Calculated properties

| Formula | Symmetry | Case | measured | Method | Remark | ω_max(Γ) [1/cm] |
|---|---|---|---|---|---|---|
| Pb4CGe3 | P3m1 | - | - | r²SCAN | without LO-TO splitting | 446 |
| PtNi | R-3m, no. 166 | +0.75% biaxial strain in the (10-10) plane | - | r²SCAN | without LO-TO splitting | 223 |
| Al2Ca2Se5 | P-3m1, no. 164 | - | - | rVV10 | without LO-TO splitting | 445 |
| alpha-AuTi | - | +2.4% uniaxial strain along [001] | - | HISS | without LO-TO splitting | 327 |
| ZnCd3STe3 | R3m, no. 160 | +1.5% biaxial strain in the (11-20) plane | - | Stillinger-Weber (force field) | without LO-TO splitting | 338 |
| Bi4Se3O4 | Amm2, no. 38 | -3.6% biaxial strain in the (010) plane | - | GGA-PBEsol | without LO-TO splitting | 412 |
| 2H-WTe2 | P63/mmc, no. 194 | +0.8% uniaxial strain along [0001] | - | rVV10 | without LO-TO splitting | 230 |
| PtAu4 | I4/m | +1.5% biaxial strain in the (100) plane, other dimensions held | - | r²SCAN | without LO-TO splitting | 126 |
| HfO2 | P42/nmc, no. 137 | +1.5% uniaxial strain along [001] | unstrained HfO2 (monoclinic, P21/c): highest zone-centre phonon = 774 cm⁻¹ (highest Raman-active mode, Raman spectroscopy) | GGA-PBEsol | without LO-TO splitting | 677 |
| ZrMg2N2 | P-3m1, no. 164 | - | - | PET-OMAD-S (machine-learned potential) | without LO-TO splitting | 454 |
| Eu3Bi2 | P-3m1 | - | - | GGA-PBEsol | without LO-TO splitting | 105 |
| PdRhSc2 | Fm-3m, no. 225 | - | - | PET-MAD-S 1.6 (machine-learned potential) | without LO-TO splitting | 252 |
| In2S3 | R-3c, no. 167 | -0.5% biaxial strain in the (10-10) plane | unstrained In2S3 (beta, I41/amd): highest zone-centre phonon = 368 cm⁻¹ (300 K, Raman) | HSE06 | without LO-TO splitting | 346 |
| NiMn2Cr | Fm-3m, no. 225 | +3.6% biaxial strain in the (001) plane | - | r²SCAN | without LO-TO splitting | 272 |
| cubic BAs | - | at 3 GPa | BAs (zinc blende, F-43m) at ambient pressure: highest zone-centre phonon = 697.7 cm⁻¹ (single crystal, Raman spectroscopy) | AM05 | without LO-TO splitting | 708 |
| delafossite LaCuO2 | R-3m | -2.4% biaxial strain in the (0001) plane | unstrained LaCuO2 (3-layer polytype, R-3m): highest zone-centre phonon = 652 cm⁻¹ (powder, Raman) | HSE06 | without LO-TO splitting | 648 |
| Cu3K3As2 | R-3m, no. 166 | - | - | GGA-PBEsol | without LO-TO splitting | 294 |
| Mo2NbSi6 | C222, no. 21 | +2% biaxial strain in the (001) plane, other dimensions held | - | SevenNet-0 (machine-learned potential) | without LO-TO splitting | 367 |
| In3ZnAsTe4 | P1, no. 1 | - | - | PET-OMat-S+D3(BJ) (machine-learned potential) | without LO-TO splitting | 221 |
| Nb3CN2 | Amm2 | - | - | PET-OMat-S (machine-learned potential) | without LO-TO splitting | 702 |
| AgF2 | P21/c, no. 14 | +0.5% biaxial strain in the (001) plane | - | GGA-PBEsol | without LO-TO splitting | 467 |
| Na3AgTe | P63/m | - | - | r²SCAN | without LO-TO splitting | 264 |
| LaLuAg2Cu2Zn6 | Imm2 | -1.6% biaxial strain in the (010) plane | - | GGA-PBEsol | without LO-TO splitting | 259 |
| Ga2Ni4HfY | P-6m2, no. 187 | - | - | SevenNet-l3i5 (machine-learned potential) | without LO-TO splitting | 235 |